First-principles data

According to r²SCAN, Ru$_4$GeSi$_3$ (R3) (biaxially strained by +3% in the (0001) plane, cell otherwise fixed) has an energy relative to the unstrained structure of 34.71 meV per atom and an average in-plane stress (tensile positive) of 13.00 GPa.

At the r²SCAN level, HfSnS4 (P3m1) (remark: doubtful: it includes the strain energy of another functional's geometry) shows an enthalpy of formation of -1.2 eV per atom.

According to LDA (VWN), cubic CsSnBr$_3$ has an electron effective mass m* of 0.10 m0.

At the PBEsol level, Fe$_2$MnNi$_2$ (R-3m) (remark: doubtful) shows a D$_{calc}$ of 9.143 g cm⁻³, an average nearest-neighbour interatomic distance of 2.432 Å, a unit cell dimension a of 2.437 Å, a c-axis lattice parameter of 30.09 Å and a Mn-site bond length averaged over the 12 nearest neighbours of 2.433 Å.

At the PBE level, a two-dimensional structure of CoNiBr$_4$ (biaxial strain ε$_∥$ = +2.25%) shows an electron affinity of 5.7 eV.

According to PBEsol, PbSiC$_2$ (P3m1) has an enthalpy of formation of 0.8 eV per atom.

At the optB88-vdW level, TaReS$_3$Te (P3m1) shows an enthalpy of formation of -0.6 eV per atom.

According to MACE-MPA-0 (machine-learned potential), rutile RuO$_2$ (+1.2% isotropic strain within the (001) plane) has an energy relative to the unstrained structure of 2.164 meV per atom and an average in-plane stress (tensile positive) of 2.628 GPa.

At the AM05 level, MgZnO$_2$ (P3m1) (-1.2% isotropic strain within the (0001) plane) shows an average volume per atom of 12 Å3/atom.

According to MEAM (force field), CrCo$_3$ (R-3m) (remark: without LO-TO splitting) has a highest phonon wavenumber at q = 0 (without LO–TO splitting) of 249 cm⁻¹.

At the WC level, Mg$_3$O$_2$Se (P-3m1) shows an enthalpy of formation of -2.0 eV per atom.

At the WC level, CuSn$_3$ (P6$_3$/mmc) shows a calculated energy band gap of 0.0 eV.

At the PBEsol level, Sn$_3$GeTe$_3$Se (R3m) (-2% isotropic strain within the (0001) plane) shows an average volume per atom of 29 Å3/atom.

At the MACE-MPA-0 (machine-learned potential) level, TiNbCo$_4$ (F-43m) shows an incompressibility of 203 GPa.

According to Stillinger-Weber (force field), Cd$_2$ZnS$_3$ (P3m1) has an average volume per atom of 23 Å3/atom.

According to SevenNet-0 (machine-learned potential), Nb$_2$AgCu$_3$ (P3m1) (remark: without LO-TO splitting) has a highest phonon wavenumber at q = 0 (without LO–TO splitting) of 222 cm⁻¹.

At the r²SCAN level, Pb$_2$RuNbO$_6$ (P4/mcc) shows a maximum local spin moment of 0.798 Bohr magnetons.

According to PBEsol, maricite-type NaMnPO$_4$ (-1% isotropic strain within the (100) plane) (remark: not the ground state) has an electron effective mass m* of 1.21 m0.

At the PBE+D3(BJ) level, BiSb$_3$Se$_3$Te$_3$ (R3m) shows an enthalpy of formation of -0.2 eV per atom.

At the GW (G0W0@PBEsol) level, InAlO$_3$ (R3c) shows a calculated E$_g$ (direct) of 3.848 eV.

At the rev-vdW-DF2 level, PbGe$_2$SnTe$_5$ (P3m1) (+2% isotropic strain within the (0001) plane) shows an average volume per atom of 31 Å3/atom.

At the MACE-MPA-0 (machine-learned potential) level, cubic ReO$_3$ (ε = +2% along [001], all other strain components zero) shows a min. optical phonon freq. at Γ (imag. as negative) of 147.8 cm⁻¹.

At the PET-MAD-S 1.6 (machine-learned potential) level, NaSr$_2$SiCl (P4mm) (remark: without LO-TO splitting) shows a highest phonon wavenumber at q = 0 (without LO–TO splitting) of 259 cm⁻¹.

At the LDA level, RbNaPb2Cl6 (P4/mmm) (at 3 GPa) shows an electron effective mass m* of 0.47 m0.

According to PET-OMAD-S+D3(BJ) (machine-learned potential), In$_2$Al$_2$S$_5$O (C2) (under uniaxial strain of -1% in the [100] direction) has an average volume per atom of 17 Å3/atom.

At the PBE level, gray tin (Sn) shows an average volume per atom of 37 Å3/atom. Experimentally, Sn (Fd-3m) has a volume of 34.19 Å³/atom (diffraction).

At the LDA level, FePt$_2$Ni (P2/m) shows an electronic DOS in a window of about ±0.2 eV centered on the Fermi energy of 0.971 states/eV per atom, an avg. Fermi velocity v$_F$ of 3.411 10⁵ m/s, a spin polarisation near the Fermi level of -59.65 % and a maximum local spin moment of 2.962 Bohr magnetons.

According to MACE-MPA-0 (machine-learned potential), TaVCo$_4$ (F-43m) has an average volume per atom of 12 Å3/atom.

At the PBEsol level, rock-salt PbTe shows a calculated energy band gap of 0.7 eV. In experiments on it, the band gap is 0.3 eV (298 K).

According to r²SCANh, Sr$_2$BN$_2$Br (R-3m) (-2% isotropic strain within the (0001) plane) has a calculated energy band gap of 3.7 eV.

According to PBE+D3(BJ), HfSnSe$_4$ (P2/m) has an enthalpy of formation of -0.8 eV per atom.

At the PBE level, MoGeSi (I4mm) shows an incompressibility of 181 GPa.